formula, symmetry, system, theory, remark, highest optical phonon frequency at Γ [cm⁻¹], measured
hexagonal Co3 Ta4, "P6/mmm, No. 191", -, PET-OMat-S (machine-learned potential), without LO-TO splitting, 289, -
monoclinic Al1 In1 Te3, "P21/m, No. 11", -, HSE06+D3, without LO-TO splitting, 401, -
delafossite LaCuO2, "R-3m, No. 166", "+3% uniaxial strain along [11-20], other dimensions held", r²SCAN, without LO-TO splitting, 636, "unstrained LaCuO2 (3-layer polytype, R-3m): highest zone-centre phonon = 652 cm⁻¹ (powder, Raman)"
cubic Al4 Nb1 Zr1, "F-43m, No. 216", -, PBEsol, without LO-TO splitting, 524, -
orthorhombic Hg3 K3 Rb3 Se1 Te2, "Imm2, No. 44", at 2 GPa, r²SCAN, without LO-TO splitting, 131, -
tetragonal Ca1 Ga3 Mg1, "I-4m2, No. 119", -, PET-OMat-S (machine-learned potential), without LO-TO splitting, 251, -
tetragonal Au2 Ge1 S4 Zn1, "I-42m, No. 121", on the lattice of Ag2ZnGeS4, r²SCAN, without LO-TO splitting, 352, -
orthorhombic Au2 Pd3 Ti1, "Cmmm, No. 65", -, PBEsol, without LO-TO splitting, 228, -
cubic TiC, -, +1.5% uniaxial strain along [110], PET-OMat-S (machine-learned potential), without LO-TO splitting, 472, -
B1 ZnO, -, -0.5% uniaxial strain along [001], HSE06, without LO-TO splitting, 253, "ZnO (P63mc): highest zone-centre phonon = 552 cm⁻¹ (the silent B1 mode, at 10 K, by inelastic neutron scattering, on a single crystal)"
tetragonal Au1 Pt1 Ti1, "P4/nmm, No. 129", -, PET-MAD-S 1.6 (machine-learned potential), without LO-TO splitting, 255, -
GdVO4, P4/nbm, -, r²SCAN, without LO-TO splitting, 818, GdVO4 (I41/a): highest zone-centre phonon = 830 cm⁻¹ (Raman)
trigonal H2 In2 Sr1, "P-3m1, No. 164", -, PBEsol, without LO-TO splitting, 1201, -
hexagonal Cs1 Rb1 Sc2 Se4, "P-6m2, No. 187", -, r²SCAN, without LO-TO splitting, 289, -
tetragonal Cl2 F1 Rb1, "P4/mmm, No. 123", -0.5% uniaxial strain along [100], B3LYP, without LO-TO splitting, 465, -
ScTi2N2, Immm, -, MACE-MPA-0 (machine-learned potential), without LO-TO splitting, 473, -
monoclinic In1 Sb1 Se4, "C2/m, No. 12", -, optB88-vdW, without LO-TO splitting, 190, -
tetragonal C1 In2 O1, "I-42d, No. 122", -, PBEsol, without LO-TO splitting, 641, -
orthorhombic CuGeO3, -, +0.5% biaxial strain in the (001) plane, r²SCAN+D3(BJ), not the ground state; without LO-TO splitting, 867, unstrained CuGeO3 (Pmma): highest zone-centre phonon = 879 cm⁻¹ (Raman scattering)
Cd3SnSe4, I-42m, -, LDA, without LO-TO splitting, 198, -
tetragonal Sb2 Te3, "I41md, No. 109", on the lattice of In2Te3, LDA, without LO-TO splitting, 145, unstrained Sb2 Te3 (rhombohedral): highest zone-centre phonon = 165 cm⁻¹ (A1g mode)
hexagonal Te1 Zn1, "P6422, No. 181", "+2.4% biaxial strain in the (11-20) plane, other dimensions held", r²SCAN, without LO-TO splitting, 175, "unstrained Te1 Zn1 (zinc blende, F-43m): highest zone-centre phonon = 177 cm⁻¹ (single crystal, 300 K, off-resonance Raman)"
trigonal Ag1 S2 Sc1, "P3m1, No. 156", -, PET-OMat-S (machine-learned potential), without LO-TO splitting, 341, -
monoclinic Ag2 O6 Te1 Zn2, "C2/m, No. 12", -, MACE-MPA-0+D3(BJ) (machine-learned potential), without LO-TO splitting, 623, -